Task: estimate the DFT-r2SCAN result for cubic NbVMn2 [Fm-3m] (remark: doubtful: a missing or small moment may come from starting with too little spin, or none; without LO-TO splitting).
Answer: highest phonon wavenumber at q = 0 (without LO–TO splitting) 287 1/cm

Q: What does HISS give for EuAg5 [F-43m]?
A: The magnetization M is 1.25 μB per atom.

Task: estimate the HSE06+D3 result for monoclinic Se2S [C2] ((010) biaxial strain, ε_∥ = +1%, ε_⊥ = 0).
Answer: ⟨d_NN⟩ 2.203 angstrom, smallest first-neighbour distance of selenium 2.203 angstrom and longest Se–X distance (X = first-shell neighbor) 2.353 angstrom

Q: What does PET-OMAD-S (machine-learned potential) give for cubic ScRhCuSi [F-43m]?
A: The polycrystalline longitudinal sound velocity is 5.021 km s⁻¹, the speed of sound (shear waves, polycrystal) is 1.529 km s⁻¹ and the Debye characteristic temperature from elastic data is 215.4 K.

Task: estimate the PBE0 result for tetragonal In2GaAsP2 [I-4m2] (remark: doubtful: the cell isn't fully relaxed).
Answer: atomic volume 24.7 Å³/atom

Task: estimate the DFT-HSE06 result for monoclinic KBr2 [C2/m] (biaxially strained by +1.5% in the (100) plane).
Answer: calculated band-gap energy 3.38 eV

Task: estimate the DFT-PBEsol result for tetragonal B4PAsSb2 [I-42m] (remark: doubtful).
Answer: ⟨ε_∞⟩ 10.90 and polarization-averaged long-wavelength refractive index 3.302

Task: estimate the DFT-r2SCAN result for tetragonal Ti3Cu4 [I4/mmm] (biaxially strained by -2% in the (001) plane).
Answer: cell parameter a 3.052 angstrom, c lattice constant 20.24 angstrom, ρ_calc 7.008 g/cc, ⟨d_NN⟩ 2.550 angstrom, smallest first-neighbour distance of titanium 2.595 angstrom and longest Ti–X distance (X = first-shell neighbor) 3.217 angstrom
In experiments on unstrained Ti3Cu4 (Ti3Cu4 type, I4/mmm), a = 3.126 Å.

Task: estimate the DFT-PBEsol result for rhombohedral Ga3VO7 [R3m] (biaxially strained by +2% in the (11-20) plane).
Answer: atomic volume 12.1 Å³/atom

Task: estimate the DFT-r2SCAN result for trigonal WRu3N4 [P3m1] (cell parameters taken from WMo3N4).
Answer: density of states within about 0.2 eV of the Fermi energy 0.596 states/eV per atom

Task: estimate the optB88-vdW result for monoclinic Sr2Ca2Zn2P2BiSb [Cm].
Answer: atomic volume 27.3 Å³/atom

Q: What does DFT-r2SCAN give for cinnabar CdTe [P3121] (-1.2% biaxial strain in the (10-10) plane)?
A: The atomic volume is 31.1 Å³/atom.
Experiment gives unstrained CdTe (F-43m) a volume of 34.01 Å³/atom (diffraction).

Task: estimate the PET-OMAD-S (machine-learned potential) result for monoclinic MgZnCd2S3Se [Cm].
Answer: bulk modulus 59 GPa

Q: What does DFT-HSE06 give for orthorhombic Sc6AlN7 [Immm]?
A: The calculated band-gap energy is 1.15 eV.

Task: estimate the PET-OMat-S (machine-learned potential) result for orthorhombic Al3N2P [Imm2] (remark: without LO-TO splitting).
Answer: highest phonon wavenumber at q = 0 (without LO–TO splitting) 640 1/cm

Task: estimate the MEAM (force field) result for tetragonal CoPd3 [P4/mmm].
Answer: atomic volume 13.8 Å³/atom

Q: What does MS-PBEl give for tetragonal Y2Sb [P4/nmm]?
A: The density of states within about 0.2 eV of the Fermi energy is 0.761 states/eV per atom.

Task: estimate the HISS result for tetragonal LuAgO [P4/nmm].
Answer: single-crystal elastic constant C33 113.5 GPa, single-crystal elastic constant C44 12.13 GPa, VRH Poisson's ratio 0.327, polycrystalline longitudinal sound velocity 3.517 km s⁻¹, speed of sound (shear waves, polycrystal) 1.782 km s⁻¹ and Debye characteristic temperature from elastic data 227.6 K

Q: What does DFT-PBEsol give for rhombohedral KRb2YI6 [R-3]?
A: The heat of formation is -1.64 eV atom⁻¹.

Q: What does HISS give for SrCaY2Au4Zn4 [C2/m] (-2.4% biaxial strain in the (001) plane) (remark: doubtful: the average over energy may be far from the value at the Fermi level itself, and can even change the other way)?
A: The density of states within about 0.4 eV of the Fermi energy is 0.494 states/eV per atom.

Q: What does N12 give for MgCd3Hg2S6 [P3m1]?
A: The heat of formation is -0.51 eV atom⁻¹.

Q: What does OFR2 give for cubic MgTiPdIn [F-43m]?
A: The heat of formation is -0.34 eV atom⁻¹.

Q: What does HSE12s give for tetragonal BaMn2Sb2 [I4/mmm] (remark: not the ground state; doubtful: it relaxed to a cell whose proportions differ from the given one's by over 8%)?
A: The lowest Γ-point phonon frequency excluding acoustic modes (imaginary reported as negative) is 54.23 1/cm.

Task: estimate the DFT-PBEsol result for monoclinic Hf5Se [C2/m].
Answer: lowest Γ-point phonon frequency excluding acoustic modes (imaginary reported as negative) 55.21 1/cm

Task: estimate the DFT-r2SCAN result for AuCrO2 [R-3m] (remark: not the ground state).
Answer: lowest Γ-point phonon frequency excluding acoustic modes (imaginary reported as negative) 115.1 1/cm

Q: What does DFT-r2SCAN give for orthorhombic Fe8SbAs2P [Imm2] (remark: doubtful)?
A: The atomic volume is 14.4 Å³/atom.

Q: What does PBE0 give for orthorhombic Sr4Au4As3P [Imm2] (biaxially strained by -1% in the (001) plane)?
A: The calculated band-gap energy is 1.27 eV.

Q: What does AM05 give for tetragonal PdCuSi2 [P4/mmm]?
A: The density of states within about 0.2 eV of the Fermi energy is 0.381 states/eV per atom.

Task: estimate the DFT-r2SCAN result for monoclinic In3GaPSb3 [Pm] (+3% shear, axes [001] and [010]) (remark: without LO-TO splitting).
Answer: highest phonon wavenumber at q = 0 (without LO–TO splitting) 284 1/cm

Task: estimate the PBEsol+SOC result for orthorhombic FeN2 [Pnnm].
Answer: magnetization M 0.02 μB per atom

Q: What does DFT-HSE06 give for tetragonal LaCo2In2B [P4/mmm] (remark: doubtful)?
A: The lowest Γ-point phonon frequency excluding acoustic modes (imaginary reported as negative) is 71.84 1/cm.

Q: What does DFT-r2SCAN give for tetragonal Sr2Ni3P4 [P-4m2]?
A: The basal-plane resistivity due to electron-phonon scattering at 300 K is 31.69 uOhm cm, the ρ_c (phonon-limited, 300 K) is 32.01 uOhm cm, the electron-phonon coupling constant λ is 0.431 and the electronic mean free path at T = 300 K is 4.929 nm.